Computed values

## PdAgAu2(11-20) slab in P-6m2, hexagonal, 8.7 Å film
DFT-PBE results
computed band gap Eg: 0.00 eV

## CoAs2 in P21/c, (010) surface, 5.8 Å film
r²SCAN+rVV10 results
computed band gap Eg: 0.35 eV
expt.: bulk CoAs2 (P21/c): band gap = 0.35 eV (thermal gap, approximate)

## TiCo6Ge6 in P6/mmm
DFT (LDA) results
computed band gap Eg: 0.00 eV

## Sc4YN5(100) slab in C2/m, monoclinic, 13.9 Å film
DFT-PBE results
computed band gap Eg: 0.27 eV

## BiSbSe3 in R3m, sheet, 3 layers
DFT-HSE06 results
computed band gap Eg: 0.55 eV

## cubic STO
DFT-r2SCAN results
computed band gap Eg: 2.22 eV
expt.: band gap = 3.3 eV (perovskite)

## Al2YN3 in Cmc2_1, orthorhombic
DFT-HSE06 results
computed band gap Eg: 3.51 eV

## stishovite (SiO2) in P42/mnm, (100) surface, 6.4 Å film
PBE0@PBE results
computed band gap Eg: 7.23 eV
expt.: bulk SiO2 (P42/mnm): optical gap = 8.75 eV (single crystal, 290 K, optical absorption threshold)

## nickel monosulfide (NiS) in Fm-3m, cubic, (001) slab, 9.3 Å film
DFT-PBEsol results
computed band gap Eg: 0.00 eV
expt.: bulk NiS (hexagonal NiAs-type, low-temperature phase, P63/mmc): band gap = 0.15 eV (single crystal, optical reflectivity)

## Pb2SSe(110) slab in P4/mmm, tetragonal, 9.0 Å film
HSEsol results
computed band gap Eg: 1.05 eV
expt.: bulk PbS0.5Se0.5 (alloy, Fm-3m): band gap = 0.33 eV (300 K)

## VMn2Si in Fm-3m, (110) surface, 7.9 Å film
DFT-PBEsol results
remark: doubtful
computed band gap Eg: 0.00 eV

## orthorhombic ruthenium diboride(100) slab, 7.1 Å film
DFT-r2SCAN results
computed band gap Eg: 0.00 eV
expt.: bulk RuB2 (Pmmn): band gap = 0 eV (a metal, no gap)